Computed values

orthorhombic In3Ga3PAs5 [Pmm2] (uniaxial [001] strain of -0.75%) was studied in PBEsol0, where its calculated bandgap energy equals 1.55 eV.

Sr2HfSnO6 [P4/mcc] was studied in HSE06@PBE, where its calculated bandgap energy equals 5.44 eV.

orthorhombic TiGeO4 [Cmmm] ((001)-plane biaxial strain: +0.8%) was studied in optB88-vdW, where its calculated bandgap energy equals 1.17 eV.

Within DFT-r2SCAN, trigonal WMoS3Se [P3m1] (biaxially strained by +1% in the (0001) plane, cell otherwise fixed) is found to have a calculated bandgap energy of 0.85 eV.

monoclinic Zr3TiN2 [Pm] was studied in rev-vdW-DF2, where its calculated bandgap energy equals 0.00 eV.

Within LAK, monoclinic WTiV2O8 [C2/m] (uniaxial [100] strain of +4.5%) is found to have a calculated bandgap energy of 0.00 eV.

calcium carbide-III was studied in HSE06@PBE, where its calculated bandgap energy equals 3.60 eV.

Within DFT-PBE, hexagonal W2TiN3 [P-6m2] is found to have a calculated bandgap energy of 0.00 eV.

Within DFT-PBE, InGaAl2N4 [I-42m] (+2.25% shear strain between [100] and [001]) is found to have a calculated bandgap energy of 1.76 eV.

tetragonal LiLaSb2 [P4/nmm] was studied in DFT-PBEsol, where its calculated bandgap energy equals 0.00 eV.

Within DFT-PBE, cubic Laves phase CaPd2 (at 8 GPa) is found to have a calculated bandgap energy of 0.00 eV.

hexagonal In2GaAlO6 [P-6m2] ((11-20)-plane biaxial strain: +1%) was studied in DFT-PBEsol, where its calculated bandgap energy equals 1.70 eV.

Within DFT-PBE, W6Mo [R-3] (+4.5% biaxial strain in the (0001) plane) is found to have a calculated bandgap energy of 0.00 eV.

Within DFT-PBEsol, a 2D sheet of Bi6SSe4Te4 is found to have a calculated bandgap energy of 0.85 eV.

B6Sb5N [P31m] was studied in revPBE, where its calculated bandgap energy equals 0.46 eV.

Within WC, rock-salt TiC [Fm-3m] is found to have a calculated bandgap energy of 0.00 eV.

cubic Y3GaC [Pm-3m] (in the Y3PbC lattice) was studied in SCAN, where its calculated bandgap energy equals 0.00 eV.

tetragonal Sr2ZrSnO6 [P4/mmm] was studied in HSE06@PBE, where its calculated bandgap energy equals 5.07 eV.

Within DFT-PBE, hexagonal Nb5N6 [P63/mcm] ((11-20)-plane biaxial strain: -2%) is found to have a calculated bandgap energy of 0.00 eV.

Within RPBE, rhombohedral lead metaniobate (PbNb2O6) [R3] is found to have a calculated bandgap energy of 2.76 eV.

Within DFT-r2SCAN, rhombohedral Li4PCl [R-3m] is found to have a calculated bandgap energy of 1.20 eV.

orthorhombic PtAuNiAl [Pmmm] (at 9 GPa) was studied in DFT (LDA), where its calculated bandgap energy equals 0.00 eV.

Experimentally, MgGeN2 (Pna21) has a band gap of 4.28 eV (film, optical transmittance). rhombohedral magnesium germanium nitride (MgGeN2) [R-3m] (uniaxial [0001] strain of -1.6%) was studied in HSEsol, where its calculated bandgap energy equals 3.50 eV.

Within AM05, monoclinic TaNbV2O10 [Pm] ((100)-plane biaxial strain: -2.4%) is found to have a calculated bandgap energy of 1.82 eV.